Computed values

PBE gives Pt5Pd3Si8 (Pm) (at 1.5 GPa) a volume of 15.2 Å³ per atom.
PBE predicts that HfZrSiGe (Pmm2) has a volume of 18.6 Å³ per atom.
MACE-MPA-0 (machine-learned potential) predicts that ordered NiGe0.25Si0.75 (Pm) has a volume of 12.5 Å³ per atom.
LDA gives NbAs (Fm-3m) a volume of 17.4 Å³ per atom. In experiments on NbAs (I41md), the volume is 17.39 Å³/atom (diffraction).
PBE+D3(BJ) predicts that Ga2B3N4Sb (R3m) has a volume of 10.1 Å³ per atom.
PET-MAD-S 1.6 (machine-learned potential) gives 9R Li a volume of 21.1 Å³ per atom. When Li (R-3m) is measured, the volume is 21.06 Å³/atom (20 K, diffraction).
PET-OMAD-S (machine-learned potential) predicts that NaYGe2O6 (P4/mmm) (at 4 GPa) has a volume of 10.2 Å³ per atom.
RPBE predicts that rock-salt RbI (Fm-3m) has a volume of 57.9 Å³ per atom. Experimentally, RbI (Fm-3m) has a volume of 49.47 Å³/atom (diffraction).
PET-OMat-S (machine-learned potential) predicts that cubic antiperovskite Ca3SbN (-1% uniaxial strain along [110]) has a volume of 23.0 Å³ per atom. As measured, unstrained Ca3SbN (Pm-3m) has a volume of 22.87 Å³/atom (diffraction).
PBEsol gives HfZrTi2Si4 (Pm) (+3% uniaxial strain along [010]) a volume of 16.1 Å³ per atom.
PBE gives alpha-quartz SiO2 (-0.75% biaxial strain in the (0001) plane) a volume of 13.2 Å³ per atom. In the lab, unstrained SiO2 (P3221) shows a volume of 12.56 Å³/atom (diffraction).
MACE-MPA-0+D3(BJ) (machine-learned potential) predicts that Mo2SSe3 (Pmn21) (-1.6% biaxial strain in the (001) plane) has a volume of 19.3 Å³ per atom.